Computed values

WMnFeAl (space group F-43m) by PBEsol → compression modulus 266 GPa
As7Ga2In5 (space group R3m, no. 160) by MACE-MPA-0 (machine-learned potential) → compression modulus 53 GPa
FeIr2PdTi2Tl2 (space group P-4m2, no. 115) by PBEsol → compression modulus 195 GPa
CdNaSi (space group P4/nmm, no. 129) by MACE-MPA-0 (machine-learned potential) → compression modulus 33 GPa
AgC2Li (space group P-6m2, no. 187) by optPBE-vdW → compression modulus 41 GPa
Ga2NSi2Y2 (space group I4/mmm, no. 139) by PET-MAD-S 1.6 (machine-learned potential) → compression modulus 83 GPa
Co5Al3 (space group P3m1) by r²SCAN (remark: doubtful) → compression modulus 154 GPa
Ta3Ti2W3 (space group Immm, no. 71) by MACE-MPA-0 (machine-learned potential) → compression modulus 200 GPa
IrSe2Zr6 (space group P-62m, no. 189) by SevenNet-l3i5 (machine-learned potential) → compression modulus 121 GPa
Cu2Fe3Pt3 (space group Cmmm, no. 65) by PET-OMat-S (machine-learned potential) → compression modulus 176 GPa
Cd3SeTe5Zn3 (space group P3m1, no. 156) by Stillinger-Weber (force field) → compression modulus 51 GPa
ZnIn2SnN4 (space group Pm), on the lattice of ZnGa2SnN4 by PBEsol → compression modulus 264 GPa
Ge4Ru (space group P3_121, no. 152) by PBEsol → compression modulus 113 GPa
AgInS (space group R-3m, no. 166) by PET-OMat-S (machine-learned potential) → compression modulus 32 GPa
AuNb (space group Pnma, no. 62) by PET-OMat-S (machine-learned potential) → compression modulus 173 GPa
CuInPdTi (space group F-43m, no. 216) by PBEsol → compression modulus 150 GPa
NbP (space group Pnma) by PET-OMat-S (machine-learned potential) → compression modulus 183 GPa; vs measured: NbP (I41md): bulk modulus 207 GPa (synchrotron XRD in a diamond anvil cell)
Li2MgSiTe4 (space group I-4, no. 82), on the lattice of Li2MgGeTe4 by PET-OMat-S (machine-learned potential) → compression modulus 23 GPa
Hf2ZrVN4 (space group Pmmm), on the lattice of Hf2ZrTiN4 by PBEsol → compression modulus 254 GPa
ZrRhAl (space group P-62m) by r²SCAN → compression modulus 160 GPa
B2PdPt5 (space group Immm, no. 71), on the lattice of PdNi5B2 by PBEsol → compression modulus 839 GPa
HfK2Li2Te4 (space group C2/m, no. 12) by r²SCAN → compression modulus 26 GPa
Mg2NY6 (space group Fm-3m, no. 225) by PET-MAD-S 1.6 (machine-learned potential) → compression modulus 56 GPa
Na2BeGeAs2 (space group P3m1) by LDA → compression modulus 45 GPa
RhSn2 (space group Fm-3m, no. 225) by PET-OMat-S (machine-learned potential) → compression modulus 100 GPa
W2CoPt (space group Pmmm) by r²SCAN → compression modulus 277 GPa
MnCr6Ga6 (space group Immm) by PET-OMat-S (machine-learned potential) → compression modulus 128 GPa
Ag2AuGa4 (space group C2/m, no. 12) by PBEsol → compression modulus 63 GPa
CoNiCu3 (space group Imm2) by EAM (force field) → compression modulus 132 GPa
Pt2Si2TiZr (space group P-4m2, no. 115) by PBEsol → compression modulus 174 GPa
FeRu3 (space group I4/mmm) by PBEsol (remark: not the ground state) → compression modulus 275 GPa
AsLa4S7 (space group P-4m2, no. 115) by PBEsol → compression modulus 87 GPa